DFT results

Formula	Symmetry	Functional	Remark	Maximum zone-center phonon frequency (no LO-TO splitting) [cm-1]	expt.
beta-Ga2O3	C2/m	r²SCANh	without LO-TO splitting	777	highest zone-centre phonon 766.7 cm⁻¹ (β, 298 K, Ag(10), highest Raman-active mode)
cation-ordered orthorhombic ZnTiN2	-	r2SCAN meta-GGA	without LO-TO splitting	771	-
MgNb2O6	Pbcn	r2SCAN meta-GGA	without LO-TO splitting	907	MgNb2O6 (Pbcn): highest zone-centre phonon 906.8 cm⁻¹ (powder, doped, Raman)
RaTi2O5	Pnma	r²SCANh	without LO-TO splitting	920	-